First-principles data

triclinic CdSnGeAsP in P1 was studied in hybrid DFT (HSE06), where its theoretical direct band gap equals 0.88 eV, its density equals 5.65 g cm⁻³ and its formation energy ΔEcp relative to the most competing phases equals 102 meV atom⁻¹.
tetragonal MgHgS₂ in P4̄m2 was studied in hybrid DFT (HSE06), where its theoretical direct band gap equals 2.13 eV.
Within r2SCANh, monoclinic Ag₂HgSnSe₂S₂ in C2 is found to have a theoretical direct band gap of 0.67 eV, a density of 5.99 g cm⁻³ and a formation energy ΔEcp relative to the most competing phases of 4 meV atom⁻¹.
orthorhombic Sr₂Sn in Pnma was studied in hybrid DFT (HSE06), where its theoretical direct band gap equals 0.53 eV.
Within HSE06+D3, rhombohedral RbIO₃ (rubidium iodate) in R3m is found to have a theoretical direct band gap of 3.94 eV, a density of 4.82 g cm⁻³ and a formation energy ΔEcp relative to the most competing phases of -117 meV atom⁻¹. When it is measured, the band gap is 4.0 eV (powder) and the density is 4.56 g/cm³.
Within hybrid DFT (HSE06), BaAl4O7 in C2/c is found to have a theoretical direct band gap of 5.41 eV and a bandgap calculated with spin–orbit coupling (SOC) of 5.41 eV.
Within hybrid DFT (HSE06), monoclinic Sr₃Al₂O₆ (tristrontium aluminate) in P2₁ is found to have a theoretical direct band gap of 5.36 eV, a bandgap calculated with spin–orbit coupling (SOC) of 5.36 eV, a density of 3.97 g cm⁻³ and a formation energy ΔEcp relative to the most competing phases of 52 meV atom⁻¹. In the lab, Sr3Al2O6 (Pa-3) shows a band gap of 6.3 eV.
monoclinic GeSiTe₃ in C2/m was studied in hybrid DFT (HSE06), where its theoretical direct band gap equals 0.54 eV.
Within hybrid DFT (HSE06), monoclinic Sb₂Se₃ (antimony(III) selenide) in P2₁/c is found to have a theoretical direct band gap of 1.62 eV. In experiments on Sb2Se3 (orthorhombic, Pnma), the smallest direct gap is 1.17 eV (298 K).
Within hybrid DFT (HSE06), half-Heusler titanium cobalt antimonide is found to have a theoretical direct band gap of 2.39 eV.
rhombohedral La₆MoO₁₂ in R3̄ was studied in hybrid DFT (HSE06), where its theoretical direct band gap equals 3.72 eV.
BaSr2Nb2O8 in R-3m was studied in hybrid DFT (HSE06), where its theoretical direct band gap equals 6.00 eV, its density equals 4.94 g cm⁻³ and its formation energy ΔEcp relative to the most competing phases equals 41 meV atom⁻¹.
Within hybrid DFT (HSE06), ε-molybdic oxide is found to have a theoretical direct band gap of 4.26 eV. As measured, MoO3 (orthorhombic alpha-MoO3, Pnma) has a smallest direct gap of 3.2 eV (nanostructure, diffuse reflectance spectroscopy).
Within hybrid DFT (HSE06), tetragonal LaZn₂PN₄ in I4̄2m is found to have a theoretical direct band gap of 3.70 eV.
monoclinic Bi₃ScS₆ in P2₁/m was studied in DFT (r2SCAN), where its theoretical direct band gap equals 1.35 eV.
orthorhombic Ba₂ZnSb₂ in Ibam was studied in hybrid DFT (HSE06), where its theoretical direct band gap equals 1.01 eV, its bandgap calculated with spin–orbit coupling (SOC) equals 0.58 eV, its density equals 5.37 g cm⁻³ and its formation energy ΔEcp relative to the most competing phases equals -66 meV atom⁻¹.
Within hybrid DFT (HSE06), orthorhombic Nd₂O₂(CO₃) (neodymium dioxycarbonate) in Cmcm (remark: 4f levels left out) is found to have a theoretical direct band gap of 5.53 eV and a bandgap calculated with spin–orbit coupling (SOC) of 5.52 eV.
Ca3GaN3 in P63/m was studied in hybrid DFT (HSE06), where its theoretical direct band gap equals 2.13 eV, its density equals 3.43 g cm⁻³ and its formation energy ΔEcp relative to the most competing phases equals -1 meV atom⁻¹.
Within hybrid DFT (HSE06), CuAu-type InGaAs₂ is found to have a theoretical direct band gap of 0.62 eV, a density of 5.42 g cm⁻³ and a formation energy ΔEcp relative to the most competing phases of 22 meV atom⁻¹. In the lab, Ga0.5In0.5As (alloy, F-43m) shows a band gap of 0.75 eV.
monoclinic Dy₂O₂(SO₄) (dysprosium oxysulfate) in C2/c was studied in hybrid DFT (HSE06) (remark: 4f levels left out), where its theoretical direct band gap equals 7.18 eV.
Within hybrid DFT (HSE06), monoclinic Sr₅Bi₂O₂ in C2/m is found to have a theoretical direct band gap of 1.42 eV, a bandgap calculated with spin–orbit coupling (SOC) of 0.98 eV, a density of 5.46 g cm⁻³ and a formation energy ΔEcp relative to the most competing phases of 128 meV atom⁻¹.
Within hybrid DFT (HSE06), orthorhombic MgZn₂S₃ in Cmc2₁ is found to have a theoretical direct band gap of 3.78 eV, a density of 3.33 g cm⁻³ and a formation energy ΔEcp relative to the most competing phases of 11 meV atom⁻¹.
Within hybrid DFT (HSE06), tetragonal CaPbTe₂ in I4₁/amd is found to have a theoretical direct band gap of 1.93 eV.
Within r2SCANh, orthorhombic Mg₂CdSe₃ in Cmc2₁ is found to have a theoretical direct band gap of 3.11 eV, a density of 4.08 g cm⁻³ and a formation energy ΔEcp relative to the most competing phases of 1 meV atom⁻¹.